At the DFT (LDA) level, γ-Ge3N4 (Fd-3m) shows a volume of 9.7 Å³ per atom.

According to DFT (PBEsol), SnAs<sub>2</sub>Se<sub>4</sub> (I-4m2, tetragonal) has a volume of 23.9 Å³ per atom.

At the PBE+U level, Gd4Os7Ge6 (Im-3m) shows a volume of 17.6 Å³ per atom.

According to DFT (PBEsol), HgBa<sub>2</sub>Ca<sub>2</sub>Fe<sub>3</sub>O<sub>8</sub> (P4/mmm, tetragonal) has a volume of 14.3 Å³ per atom.

According to DFT (PBEsol), InAlO<sub>3</sub> (P6<sub>3</sub>/mmc, hexagonal) has a volume of 10.9 Å³ per atom.

At the DFT (PBEsol) level, AlVO<sub>4</sub> (I4<sub>1</sub>/a, tetragonal) shows a volume of 9.8 Å³ per atom.

According to DFT (LDA), GeBiSbS4 (R3m) has a volume of 22.1 Å³ per atom.

According to MACE-MPA-0 (machine-learned potential), NaAgS (I4/mmm, tetragonal) has a volume of 28.2 Å³ per atom.

At the DFT (LDA) level, Pt<sub>5</sub>Rh<sub>3</sub> (I4/mmm, tetragonal) (+1% isotropic strain within the (001) plane) shows a volume of 14.3 Å³ per atom.

At the rev-vdW-DF2 level, NbMoS<sub>4</sub> (P-6m2, hexagonal) (+0.75% uniaxial strain parallel to [11-20]) shows a volume of 18.9 Å³ per atom.

At the LAK level, InP<sub>2</sub>N<sub>3</sub> (Cm, monoclinic) shows a volume of 14.7 Å³ per atom.

At the DFT (PBEsol) level, CdAl (R-3m, rhombohedral) shows a volume of 19.0 Å³ per atom.

According to DFT (r2SCAN), cubic Na<sub>2</sub>S (+1.6% isotropic strain within the (001) plane) has a volume of 23.2 Å³ per atom. When unstrained Na2S (Fm-3m) is measured, the volume is 23.39 Å³/atom (diffraction).

According to PET-OMAD-S (machine-learned potential), HfW<sub>2</sub>Mo<sub>3</sub>N<sub>6</sub> (P-3m1, trigonal) (+1.5% isotropic strain within the (11-20) plane) has a volume of 10.3 Å³ per atom.

At the DFT (LDA) level, CsPbBrCl<sub>2</sub> perovskite (P4/mmm, tetragonal) (-1% isotropic strain within the (100) plane) shows a volume of 34.7 Å³ per atom.

According to DFT (r2SCAN), Zr<sub>3</sub>Ti<sub>5</sub>Si<sub>8</sub> (Pmm2, orthorhombic) (P = 2 GPa) has a volume of 15.8 Å³ per atom.